How well do first-principles methods describe olivine-type Mg2SnS4?

Band gap
- calculated, r2SCAN+rVV10: 2.63 eV
- calculated, PBE: 2.10 eV
- calculated, HSEsol: 3.28 eV
- calculated, HSE06: 3.24 eV
- calculated, r2SCANh: 3.35 eV
- calculated, HSE06@PBE: 3.10 eV
- calculated, r2SCAN: 2.67 eV
- calculated, LDA: 1.82 eV
- calculated, TASK: 3.16 eV
- calculated, PBE0: 3.94 eV
- experiment: 2.05 eV (orthorhombic, approximate)

Highest zone-center phonon (calculated without LO-TO splitting)
- calculated, r2SCAN: 398 cm⁻¹
- experiment: 400 cm⁻¹ (Raman)

Density
- calculated, PBE: 3.148 g/cm³
- calculated, r2SCANh: 3.22 g/cm³
- calculated, HSE06: 3.21 g/cm³
- calculated, HSEsol: 3.29 g/cm³
- calculated, r2SCAN+rVV10: 3.25 g/cm³
- calculated, r2SCAN: 3.21 g/cm³
- experiment: 3.237 g/cm³ (orthorhombic, single crystal, calculated from X-ray cell)